B3BrO9Sr5 [C2221, #20]
functional: PBE0
energy of formation: -2.9 eV per atom

O9Re2V(021) surface [Cmc21, #36]
functional: r2SCAN+rVV10
surface energy: 0.3 J/m²

Ga2Se4Sr [Cccm, #66]
functional: HSE06
calculated band gap: 2.8 eV

P4Sr3 [Fdd2, #43]
functional: r2SCAN+rVV10
density: 3.56 g/cm³
energy above competing phases: -21 meV/atom
cohesive energy: 4.02 eV/atom

CrB-type BMo
functional: r²SCAN
net moment: 0.0 μB per atom

IrTiZn [Pnma, #62]
functional: r²SCAN
volume: 15 Å³ per atom

wurtzite CdTe [P63mc], (11-20) surface
functional: r2SCAN+rVV10
surface energy: 0.3 J/m²

double perovskite La2O6PtZn
functional: r²SCAN
net moment: 0.0 μB per atom

antiperovskite InNTi3
functional: r²SCAN
net moment: 0.0 μB per atom

Gd3O6Sc [Ia-3, #206]
functional: HSE06
net moment: 0.0 μB per atom

Al2GeSe [I-42d, #122]
functional: derived from G0W0 from HSE06
widening of HSE06's gap by G0W0: 0.42 eV

O2Si(110) surface [C2/m, #12]
functional: r²SCAN
remark: may be polar
surface energy: 1.3 J/m²
measured: O2Si (amorphous): mean surface energy 0.259 J/m² (296 K, surface enthalpy, dried precipitated silica gel, heat of solution calorimetry)

AgSbTe [C2/m]
functional: r2SCAN+rVV10
bulk modulus: 35 GPa

NaO3PbRb(110) surface [P21/m, #11]
functional: r2SCAN+rVV10
surface energy: 0.7 J/m²

Ti2NbC3 [Pnma]
functional: r²SCAN
energy of formation: -0.9 eV per atom

FeGe [C2/m]
functional: r²SCAN
volume: 14 Å³ per atom
measured: FeGe (P213): volume 12.89 Å³/atom (diffraction)